Calculated properties

1. Pd8Ag in I4/mmm: EAM (force field) (remark: without LO-TO splitting) highest zone-center phonon frequency 185 cm-1
2. Ga2IrTi5 in I4/mmm, No. 139: MACE-MPA-0 (machine-learned potential) (remark: without LO-TO splitting) highest zone-center phonon frequency 236 cm-1
3. Mg2GeO4 in Fddd, No. 70: MACE-MPA-0+D3(BJ) (machine-learned potential) (remark: without LO-TO splitting) highest zone-center phonon frequency 766 cm-1; vs experiment: Mg2GeO4 (Fd-3m): highest zone-centre phonon = 777 cm⁻¹ (powder, Raman)
4. WTaTi in P3m1, No. 156: GGA-PBEsol (remark: without LO-TO splitting) highest zone-center phonon frequency 209 cm-1
5. GaZn4Pt5 in P4/mmm, No. 123: PET-MAD-S 1.6 (machine-learned potential) (remark: without LO-TO splitting) highest zone-center phonon frequency 220 cm-1
6. InAu3Y3Mg2 in Amm2, No. 38: PET-OMat-S (machine-learned potential) (remark: without LO-TO splitting) highest zone-center phonon frequency 248 cm-1
7. V2RuBaO8 in P-3m1, No. 164: MACE-MPA-0 (machine-learned potential) (remark: without LO-TO splitting) highest zone-center phonon frequency 909 cm-1
8. GaMn4Hf5 in P4/mmm, No. 123: GGA-PBEsol (remark: without LO-TO splitting) highest zone-center phonon frequency 218 cm-1
9. GaV3C in Cmcm, No. 63: MACE-MPA-0 (machine-learned potential) (remark: without LO-TO splitting) highest zone-center phonon frequency 528 cm-1
10. Al3Pd4Ti in R-3m, No. 166: MACE-MPA-0 (machine-learned potential) (remark: without LO-TO splitting) highest zone-center phonon frequency 268 cm-1
11. ordered Hf0.5Ti1.5P in I4mm, No. 107: GGA-PBEsol (remark: without LO-TO splitting) highest zone-center phonon frequency 402 cm-1
12. GaCr3C in Cmcm, No. 63: MACE-MPA-0 (machine-learned potential) (remark: without LO-TO splitting) highest zone-center phonon frequency 603 cm-1
13. ScSiSe3 in R-3: MACE-MPA-0+D3(BJ) (machine-learned potential) (remark: without LO-TO splitting) highest zone-center phonon frequency 563 cm-1
14. In3Y2La in P4/mmm, No. 123: GGA-PBEsol (remark: without LO-TO splitting) highest zone-center phonon frequency 150 cm-1
15. Pt3S2Se2Te2 in C2/m, No. 12: PET-MAD-S 1.6 (machine-learned potential) (remark: doubtful: it relaxed to a cell whose proportions differ from the given one's by over 8%; without LO-TO splitting) highest zone-center phonon frequency 324 cm-1
16. Cu7Ag2 in Immm, No. 71: EAM (force field) (remark: without LO-TO splitting) highest zone-center phonon frequency 259 cm-1
17. Al2AuTi3 in P4/mmm, No. 123: EAM (force field) (remark: without LO-TO splitting) highest zone-center phonon frequency 269 cm-1
18. Ga3BN2P2 in P3m1, No. 156: GGA-PBEsol (remark: without LO-TO splitting) highest zone-center phonon frequency 865 cm-1
19. GaFe5V4 in P4/mmm, No. 123: GGA-PBEsol (remark: without LO-TO splitting) highest zone-center phonon frequency 322 cm-1
20. TaYO4 in I4_1md, No. 109: GGA-PBEsol (remark: without LO-TO splitting) highest zone-center phonon frequency 825 cm-1; vs experiment: TaYO4 (M fergusonite (monoclinic)): highest zone-centre phonon = 825 cm⁻¹ (Raman-active modes only, Raman spectroscopy)
21. AlCuNiZr in F-43m, No. 216: PET-OMat-S (machine-learned potential) (remark: without LO-TO splitting) highest zone-center phonon frequency 268 cm-1
22. Hg3S2Se in P3m1: Stillinger-Weber (force field) (remark: without LO-TO splitting) highest zone-center phonon frequency 343 cm-1
23. Ga2Ru2La2C in C2/m, No. 12: MACE-MPA-0 (machine-learned potential) (remark: without LO-TO splitting) highest zone-center phonon frequency 715 cm-1
24. ordered Mg0.4Cd0.4Zn0.2S in Cm, No. 8: GGA-PBEsol (remark: without LO-TO splitting) highest zone-center phonon frequency 362 cm-1